According to r²SCAN, RbMnVF6 (rubidium manganese vanadium fluoride) [P312] has a total magnetic moment per atom of 0.78 μB/atom. At the r²SCAN level, NaTlIn2Cl4 (sodium thallium indium chloride) [P2/m] shows an E_f of -1.23 eV atom⁻¹. According to GGA-PBEsol, intermetallic PtAu2InBi [P3m1] has a density of states N(E) averaged over approximately EF ± 0.2 eV of 0.447 states/eV per atom. According to PET-OMat-S (machine-learned potential), HgInPS [R3m] has a lowest optical phonon frequency at Γ (imaginary shown as negative) of 33.40 1/cm. At the TASK level, hydrogen chloride (HCl) [Pnma] shows a me* of 1.11 m_e. According to PET-OMat-S (machine-learned potential), Zr3TiSe8 (zirconium titanium selenide) [Imm2] has a mean atomic volume of 26.1 Å^3/atom. According to vdW-DF-cx, Cs2MnFeC6N6 [Fm-3m] has a total magnetic moment per atom of 0.31 μB/atom. According to r2SCAN-L, Ti3NbSi2 [Fmm2] (remark: doubtful: it includes the strain energy of another functional's geometry) has an E_f of -0.65 eV atom⁻¹. At the GGA-PBEsol level, PdNi2B (palladium nickel boride) [Cmcm] (biaxially strained by -0.5% in the (001) plane) shows a density of states N(E) averaged over approximately EF ± 0.2 eV of 0.625 states/eV per atom, an energy difference ΔE with respect to the unstrained lattice of 0.319 meV per atom and an avg. in-plane stress (+ = tension) of -1.136 GPa. At the SCAN level, intermetallic Hf2OsIn [P4/mmm] (keeping the Hf2FeIn lattice) (remark: doubtful) shows an average vF of 3.098 10⁵ m/s. According to r²SCAN, indium monobismuthide (InBi) [Fm-3m] has a density of 8.762 g cm⁻³, an avg. NN distance rNN of 3.131 Å, a lattice parameter a of 6.261 Å and an average distance from the Bi site to its 6 nearest neighbors of 3.131 Å. According to r²SCAN, Sc4S3 (scandium sulfide) [Cmmm] (biaxially strained by -3% in the (001) plane) has a maximum first-shell bond length around sulfur of 2.560 Å and a (001) out-of-plane strain of 2.336 %. At the PET-OMat-S (machine-learned potential) level, Mo3MnSn2C2 [P3m1] shows a mean atomic volume of 14.3 Å^3/atom. At the r2SCAN+D3(BJ) level, C28H22O2S4 [P2_1/c] (at p = 2 GPa) (remark: doubtful: two programs disagree under rVV10) shows a b of 5.198 Å and a lattice constant c of 20.18 Å. In experiments on C28H22O2S4 (P21/c), a = 10.771, b = 5.514, c = 20.877 Å (single crystal, 293 K, single-crystal X-ray diffraction, on the paper's own axes). At the optB88-vdW level, Sc2NiInO6 (scandium nickel indium oxide) [R3] (remark: doubtful: it includes the strain energy of another functional's geometry) shows an E_f of -2.58 eV atom⁻¹. According to HSE, Rb4ZrTiP4 (rubidium zirconium titanium phosphide) [I222] has a computed direct band gap of 1.209 eV, a GH of 9.48 GPa, an E_VRH of 25.03 GPa, a ν_VRH of 0.320, a polycrystalline P-wave velocity of 3.452 km/s and a polycrystalline transverse sound velocity of 1.776 km/s. At the r²SCAN level, Mo2WSi3C6 [P3m1] shows a density of states N(E) averaged over approximately EF ± 0.4 eV of 0.389 states/eV per atom. According to MACE-MPA-0 (machine-learned potential), intermetallic WAu2Ni2 [C2/m] has a lowest optical phonon frequency at Γ (imaginary shown as negative) of 80.59 1/cm. At the PET-MAD-S 1.6 (machine-learned potential) level, intermetallic CuInSn6 [R-3] (-3.6% [1-100] uniaxial strain, lateral dimensions fixed) (remark: doubtful: it relaxed to a cell whose proportions differ from the given one's by over 8%) shows an energy difference ΔE with respect to the unstrained lattice of 7.024 meV per atom and a σ (uniaxial, tension positive) of -2.590 GPa. According to DFT-LDA, Rb2CuAuI6 (rubidium copper gold iodide) [I4/mmm] (remark: doubtful: it includes the strain energy of another functional's geometry) has an E_f of -0.91 eV atom⁻¹. At the DFT-LDA level, W2AgTe4 (tungsten silver telluride) [P3m1] shows a density of states N(E) averaged over approximately EF ± 0.2 eV of 0.203 states/eV per atom. According to DFT-LDA, Y4AsSb2Se [P2/m] has a density of states N(E) averaged over approximately EF ± 0.4 eV of 0.271 states/eV per atom. At the GGA-PBEsol level, Zr3NbTi2Ge4 (zirconium niobium titanium germanide) [Amm2] shows a density of states N(E) averaged over approximately EF ± 0.2 eV of 0.835 states/eV per atom. At the GGA-PBEsol level, Ba4Sr3MgGe4 (barium strontium magnesium germanide) [Pm] shows an E_f of -0.54 eV atom⁻¹. According to LAK, intermetallic Rh7Ag [Fm-3m] has a density of states N(E) averaged over approximately EF ± 0.2 eV of 1.382 states/eV per atom. At the r²SCAN level, CaFeNiSi2 [I-4m2] (-1% biaxial strain in the (001) plane) shows a (001) out-of-plane strain of 0.794 %. According to GGA-PBEsol, intermetallic Ag2CuAl2 [I4/mmm] (keeping the Ag2CuIn2 lattice) has a computed bandgap energy of 0.00 eV. According to HSE, intermetallic Ag2InSn [P2_1/m] (remark: doubtful: it relaxed to a cell whose proportions differ from the given one's by over 8%) has an E_f of 0.04 eV atom⁻¹. At the r²SCAN level, BaSr3Pt4Te4 (barium strontium platinum telluride) [C2/m] (uniaxially strained by -1% along [010]) shows a mean atomic volume of 27.2 Å^3/atom. At the r²SCAN level, MnNi2P [P4/mmm] shows a mean atomic volume of 11.2 Å^3/atom. According to PBEsol+DMFT, NiGa2S4 [C2/m] has a highest long-lived on-site d-electron moment in the paramagnetic (PM) phase of 1.207 μB and a max. instantaneous d moment of 1.401 μB. At the GGA-PBEsol level, intermetallic Sr3Al [P4/mmm] shows a lowest optical phonon frequency at Γ (imaginary shown as negative) of 57.76 1/cm.